Simulation summary

| Formula | Space group | Case | Functional | Remark | V/N [Å³/atom] | measured |
|---|---|---|---|---|---|---|
| ordered Zr0.5Ti0.5O2 | P-4m2, No. 115 | 5 GPa | PET-OMAD-S+D3(BJ) (machine-learned potential) | - | 10 | - |
| ordered Sn0.125Ge0.875 | Amm2, No. 38 | ε_[100] = +1%, uniaxial | optB88-vdW | - | 26 | - |
| ordered Sc0.25Ga0.75N | Pm-3m, No. 221 | under biaxial strain of +1% in the (110) plane | SevenNet-l3i5 (machine-learned potential) | - | 11 | - |
| Li2Ca2Mg2O5 | P-3m1, No. 164 | - | rigid-ion Morse (force field) | - | 11 | - |
| LuNi2Si2 | I4/mmm, No. 139 | - | MACE-MPA-0 (machine-learned potential) | - | 15 | - |
| ordered Cd0.5Hg0.5S | R3m, No. 160 | - | MACE-MPA-0 (machine-learned potential) | - | 27 | - |
| Hf2TiNbN4 | Cmmm, No. 65 | - | PET-MAD-S 1.6 (machine-learned potential) | - | 11 | - |
| PTaO4 | Cmmm, No. 65 | - | DFT-PBE | - | 11 | - |
| CoCu2Al | Immm, No. 71 | under biaxial strain of -0.75% in the (001) plane | PET-OMat-S (machine-learned potential) | - | 12 | - |
| fcc Au | - | 4 GPa | PET-OMAD-S (machine-learned potential) | - | 17 | Au (Fm-3m) at ambient pressure: volume = 16.96 Å³/atom (diffraction) |
| RuPd2NiSi2 | P3m1, No. 156 | - | PET-OMat-S (machine-learned potential) | - | 13 | - |
| KNa4LiSb2 | R-3m | - | DFT-PBEsol | - | 29 | - |
| rhombohedral RbGeI3 | R3m | - | DFT (LDA) | doubtful | 37 | RbGeI3 (Pm-3m): volume = 43.07 Å³/atom (diffraction) |
| CsCl-type LaMg | - | - | AM05 | - | 30 | volume = 31.29 Å³/atom (diffraction) |
| ε-Cu3Sn | Pmmn, No. 59 | - | r2SCAN+D3(BJ) | - | 14 | volume = 14.05 Å³/atom (diffraction) |
| Li2MgIn | Fm-3m, No. 225 | - | PET-OMat-S (machine-learned potential) | - | 19 | - |
| ordered W0.75Mo0.25Si2 | P2/m, No. 10 | under biaxial strain of -3% in the (010) plane | DFT-r2SCAN | - | 13 | - |
| Co2Ag | I4/mmm, No. 139 | under biaxial strain of -3.6% in the (001) plane | EAM (force field) | - | 13 | - |
| BeMg3O4 | I-42m, No. 121 | - | DFT-PBEsol | - | 10 | - |
| A15 V3Ir | - | - | DFT (LDA) | - | 13 | volume = 13.70 Å³/atom (diffraction) |
| ordered PbHf0.5Ti0.5O3 | P4mm, No. 99 | - | MACE-MPA-0 (machine-learned potential) | - | 14 | - |
| CaMnTe2 | C2/m | - | DFT-PBE | - | 29 | - |
| PbF4 | I4/mmm | - | r2SCAN+D3(BJ) | - | 14 | volume = 14.48 Å³/atom (diffraction) |
| ZrNb3C2N2 | Pm, No. 6 | - | MACE-MPA-0 (machine-learned potential) | - | 12 | - |
| PbZnSe2 | P3m1, No. 156 | - | PET-OMat-S (machine-learned potential) | - | 31 | - |
| ordered ZnSi0.25Ge0.75N2 | P1, No. 1 | ε_[010] = +2.4%, uniaxial | PET-OMAD-S (machine-learned potential) | - | 12 | - |
| hexagonal Ti5Si3 | - | - | DFT-PBE | - | 15 | volume = 15.57 Å³/atom (diffraction) |
| ZnCdSeTe | P3m1 | +1% biaxial strain in the (11-20) plane | PET-OMAD-S (machine-learned potential) | - | 28 | - |
| fluorite-type CoSi2 | - | 4 GPa | DFT-r2SCAN | - | 12 | CoSi2 (Fm-3m) at ambient pressure: volume = 12.87 Å³/atom (diffraction) |
| ordered Co2Si0.75Ge0.25 | Pm, No. 6 | AFM stacking of FM (010) layers | DFT-PBE | - | 11 | - |
| MgGeSn2O6 | R3, No. 146 | - | DFT (LDA) | - | 12 | - |
| ordered InP0.5As0.25Sb0.25 | P-42m, No. 111 | - | DFT-r2SCAN | - | 29 | - |